Within LDA, ordered Si₀.₅Ge₀.₁Sn₀.₄ [R3m, no. 160] is found to have a volume of 25.6 Å³/atom. Within optB88-vdW, K₂VCl₃F [Immm, no. 71] (spins alternating (001) planes) is found to have a volume of 22.9 Å³/atom. Within HSE06+D3, C₃H₈ClNO₄ [P2₁/c, no. 14] (at 2 GPa) is found to have a volume of 8.3 Å³/atom. In experiments on C3H8ClNO4 (P21/c) at ambient pressure, the volume is 9.71 Å³/atom (293 K, diffraction). Ca₂Ta₂O₇ (calcium pyrotantalate) [C2/m, no. 12] was studied in SG4, where its volume equals 16.0 Å³/atom. Experiment gives Ca2Ta2O7 (Fd-3m) a volume of 12.67 Å³/atom (diffraction).